{"compound": "TaWB4", "space_group": "P-6m2", "method": "PET-OMat-S (machine-learned potential)", "V/N [Å³ per atom]": 9.5}
{"compound": "Li4PbN2", "space_group": "I41/amd", "method": "r²SCAN", "calculated band gap [eV]": 0.46}
{"compound": "In₅GaN₆", "space_group": "Cm, no. 8", "system": "uniaxially strained by -1.6% along [001]", "method": "MACE-MPA-0 (machine-learned potential)", "V/N [Å³ per atom]": 15.2}
{"compound": "VAlO₃", "space_group": "R32, no. 155", "system": "+1.5% (0001) biaxial strain", "method": "GGA-PBEsol", "calculated band gap [eV]": 0.00}
{"compound": "Fe₃Si", "space_group": "Pm3̄n, no. 223", "method": "GGA-PBEsol", "mass density [g/cc]": 7.374, "average nearest-neighbour interatomic distance [Å]": 2.290, "lattice constant a [Å]": 4.450, "average distance from the Fe site to its 14 nearest neighbors [Å]": 2.586, "measured": "Fe3Si (D0_3, Fm-3m): density 7.25 g/cm³ (from lattice parameters)"}
{"compound": "Co₃Cu₃Sn₂", "space_group": "Amm2, no. 38", "method": "GGA-PBEsol", "E_form [eV atom⁻¹]": 0.04}
{"compound": "KAsO₂", "space_group": "Pbcm, no. 57", "system": "+1% (100) biaxial strain", "method": "GGA-PBEsol", "lattice constant a [Å]": 7.131, "lattice constant b [Å]": 7.462, "unit cell dimension c [Å]": 5.472, "mass density [g/cc]": 3.331, "average nearest-neighbour interatomic distance [Å]": 1.985, "smallest first-neighbour distance of arsenic [Å]": 1.711, "measured": "KAsO2 (Pbcm): a = 7.151, b = 7.48, c = 5.392 Å (diffraction, on the paper's own axes)"}
{"compound": "Y₄As₂Se₃", "space_group": "P6̄m2, no. 187", "method": "PET-MAD-S 1.6+D3(BJ) (machine-learned potential)", "E_form [eV atom⁻¹]": -1.70}